Computed values

Bi2Sb2Se3Te3 in Cm, nanosheet, 3-layer
functional: r2SCAN+D3(BJ)-ATM
remark: doubtful
EA: 5.1 eV

(100) Ga2InN3 surface in Cmc2_1, 5.0 Å thick film
functional: DFT-PBEsol
computed band gap E_g: 1.1 eV

Al10MoNb in R-3, neutral vacant molybdenum site, 48-atom supercell
functional: rVV10
density of states N(E) averaged over approximately E_F ± 0.4 eV: 0.277 states/eV per atom

GaCu2ScO4 in P-3m1, neutral antisite scandium on the copper sublattice, 32-site supercell, all Δμ = 0 relative to the elemental phases
functional: r2SCAN+D3(BJ)-ATM
energy of formation: -1.3 eV

ordered Sn0.1Ge0.9 in Cm, neutral vacant germanium site (site 3 of 9), 30-atom supercell
functional: DFT-PBEsol
average displacement of first-nearest-neighbor atoms away from the defect site: -0.452 Å
displacement d_max of the most displaced host atom: 0.530 Å

(001) Sn4Ge3 surface in C2/m, 12.3 Å thick film
functional: DFT-PBE
remark: doubtful: it includes the strain energy of another functional's geometry
surface energy per unit area: 0.3 J/m^2

(100) PdCo6 surface in C2/m, 12.6 Å thick film
functional: vdW-DF-C09
remark: doubtful: it includes the strain energy of another functional's geometry
surface energy per unit area: 3.0 J/m^2

Cu (copper), (110) slab, 14.2 Å thick film
functional: DFT-PBE
WF: 4.3 eV
measured: work function 4.48 eV (single crystal, (110) face, photoelectric yield)

W3S4Se2 in Cm
functional: MACE-MPA-0+D3(BJ) (machine-learned potential)
lowest zone-center optical phonon frequency (negative if imaginary): 82.30 cm-1

(010) AlGa3P2As2 surface in Cm, 6.0 Å thick film
functional: HSE06@PBE
computed minimum direct band gap: 1.213 eV

ZrSnS2TeSe, sheet
functional: DFT-PBEsol
remark: doubtful
WF: 5.8 eV

ZnS (zinc monosulfide) in P4_2/mnm, neutral hydrogen in an interstitial position, 32-atom supercell, S-rich conditions
functional: DFT-PBEsol
energy of formation: 2.0 eV

MoW2S5Te in Cm, nanosheet, 1-layer
functional: DFT-PBE
remark: doubtful
effective mass of electrons: 0.48 m_0

(10-10) Ga5InN6 surface in P31m, 14.6 Å thick film
functional: PET-OMat-S (machine-learned potential)
surface energy per unit area: 1.6 J/m^2

ordered Si0.5Ge0.5 in Cm, neutral vacant silicon site (site 3 of 5), 30-atom supercell, Ge-rich conditions
functional: DFT-PBEsol
energy of formation: 2.9 eV

HfGeO4 in I41/a
functional: DFT-PBEsol
remark: doubtful
⟨d_NN⟩: 1.836 Å

(010) CoIn2Na3O6 surface in C2/m, 4.7 Å thick film
functional: DFT-r2SCAN
EA: 3.0 eV

Al2NbTi4C3 in R3m
functional: PET-MAD-S 1.6 (machine-learned potential)
enthalpy of formation: -0.9 eV/atom

(100) ZrHfN surface in Pmn2_1, 8.2 Å thick film
functional: DFT-r2SCAN
remark: doubtful: it includes the strain energy of another functional's geometry
surface energy per unit area: 2.4 J/m^2

(11-20) GaInNAs surface in P3m1, 5.6 Å thick film
functional: revPBE+D3(BJ)
computed minimum direct band gap: 0.726 eV

SnC (tin monocarbide) in I-4m2, with -1.5% equibiaxial strain applied parallel to (001)
functional: DFT-PBEsol
cell length a: 3.502 Å
c: 5.096 Å

NiTiGe in Pnma
functional: DFT-PBEsol
mean atomic volume: 14 Å³ per atom

VNbS4, sheet
functional: DFT-PBEsol
remark: doubtful
WF: 5.5 eV

high-pressure rhombohedral KO3Cl, substitutional strontium on the potassium site, 1 in every 7 substituted
functional: DFT-PBE
remark: doubtful: it includes the strain energy of another functional's geometry
ΔE_sub: 0.4 eV